1. indium gallium aluminum antimonide (In3GaAlSb5) [Pm, #6]: DFT (r2SCAN) (remark: doubtful: the gap is so narrow that the bands may be inverted) average electron effective mass 0.02 mₑ
2. silver gold telluride (AgAuTe) [Cmcm, #63], (100) face, d_slab = 4.4 Å: DFT (PBEsol) surface energy per unit area 0.3 J/m²
3. PbGeO3 [C2/m], (001) surface, 20.1 Å film: r2SCAN+rVV10 conduction band minimum below the vacuum level 4.0 eV
4. ordered Ta0.5Nb0.5P [Imm2, #44], (100) face, d_slab = 5.0 Å: DFT (LDA) electron work function 4.8 eV
5. K3B2Ta2NbO12 [Amm2, #38], neutral point defect B_{i}, 40-atom supercell, elemental reference states: DFT (PBEsol) defect formation energy 3.0 eV
6. rock-salt YAs [Fm-3m, #225]: WC theoretical band-gap energy 0.0 eV
7. tantalum oxide (Ta2O5) [Cmmm, #65], (010) face, d_slab = 13.0 Å: DFT (PBEsol) VBM depth below vacuum 5.6 eV
8. RbAu [Pm-3m], Hg substituting for Au, 1 in 16: r2SCAN+D4 (remark: doubtful) substitutional energy -0.1 eV
9. indium gallium nitride (InGa2N3) [P3m1, #156], neutral point defect Ga_{In} (site 1 of 2), 36-atom simulation cell: HSE06@PBE theoretical widest DOS gap near the Fermi level E_F 1.748 eV, theoretical HOMO-LUMO gap 1.748 eV
10. CoNiAl2 [P21]: WC volume 12 A^3/atom
11. Ga2AlPAs2 [Imm2]: PET-MAD-S 1.6 (machine-learned potential) softest optical mode frequency at q = 0 (negative if unstable) 78.85 cm^-1
12. ordered Sn0.5Ge0.5S [Cm, #8]: DFT (LDA) length of lattice vector a 6.730 Å, unit-cell edge length b 3.864 Å, length of lattice vector c 6.745 Å, density 5.123 g cm⁻³, mean nearest-neighbor separation 2.640 Å, interaxial angle β in the conventional cell 109.2 degrees
13. ordered InP0.8As0.2 [I-4m2, #119], (100) face, d_slab = 8.5 Å: DFT (r2SCAN) conduction band minimum below the vacuum level 4.0 eV
14. WSnS2Se2 [P3m1, #156]: r2SCAN+rVV10 N(E) within ~0.4 eV of E_F 0.147 states/eV per atom
15. W2ReO9 [P-3m1]: DFT (PBEsol) N(E) within ~0.4 eV of E_F 0.140 states/eV per atom
16. Sc2Ge2S5 [P-3m1, #164], 2D form, 1 ML: DFT (LDA) VBM depth below vacuum 6.0 eV
17. Ti2Al5 [R-3m]: MACE-MPA-0 (machine-learned potential) formation energy from the elements -0.1 eV per atom
18. Pt-Ni compound Pt2Ni, thin (0001)-oriented layer, ~13 Å thick ({111} of the parent cubic lattice), outermost Pt replaced by Ir: DFT (PBEsol) (remark: doubtful) net magnetic moment μ 0.5 μB per atom
19. tantalum molybdenum nitride (TaMoN2) [P3m1, #156], neutral point defect V_{Mo} (site 1 of 2), 32-atom supercell, elemental reference states: DFT (PBEsol) defect formation energy 1.8 eV
20. ordered CdSe0.5Te0.5 [P3m1, #156]: DFT (LDA) formation energy from the elements -0.4 eV per atom
21. WCTe [Cmc21]: PBE+D3(BJ) (remark: doubtful) unit-cell edge length b 13.83 Å
22. ordered HgSe0.5Te0.5 [P3m1, #156]: DFT (LDA) theoretical HOMO-LUMO gap 0.000 eV
23. murashkoite (FeP), (100) face, d_slab = 7.6 Å: DFT (PBEsol) (remark: not the ground state) electron work function 5.0 eV
24. B3 ZnO: DFT (r2SCAN) volume 12 A^3/atom [measured: ZnO (P63mc): volume = 11.90 Å³/atom (293 K, diffraction)]
25. Al-Cu compound AlCu [C2/m, #12]: MACE-MPA-0 (machine-learned potential) volume 14 A^3/atom
26. ordered InAs0.5Sb0.5 [R3m, #160], point defect Se_{As} (site 1 of 2), 25% Se doping: DFT (PBE) length of lattice vector a 4.582 Å, length of lattice vector c 44.46 Å, average distance from the dopant site to its 4 nearest neighbors 2.794 Å, relative change in volume per atom 2.236 %
27. yttrium chromium oxide (YCrO3) [Pnma, #62], (100) face, d_slab = 8.4 Å: DFT (PBE) (remark: not the ground state) mean nearest-neighbor separation 1.998 Å, slab thickness between the outermost nuclei 7.369 Å, shortest nearest-neighbor distance 1.882 Å
28. cubic Mg2Si, (110) face, d_slab = 4.5 Å: PBE+D3(BJ) (remark: doubtful: it includes the strain energy of another functional's geometry) surface energy per unit area 1.0 J/m²
29. BiSb3Se6 [Cm]: MACE-MPA-0+D3(BJ) (machine-learned potential) softest optical mode frequency at q = 0 (negative if unstable) 46.89 cm^-1
30. Ni3Al4 [C2/m], (001) surface, 6.2 Å film: DFT (PBEsol) N(E) within ~0.2 eV of E_F 0.634 states/eV per atom
31. VMoCo4 [C2/m]: revPBE formation energy from the elements 0.0 eV per atom
32. ordered Hf0.5Ti0.5N [P4/mmm, #123]: DFT (r2SCAN) N(E) within ~0.2 eV of E_F 0.376 states/eV per atom, mean Fermi speed 7.909 10⁵ m/s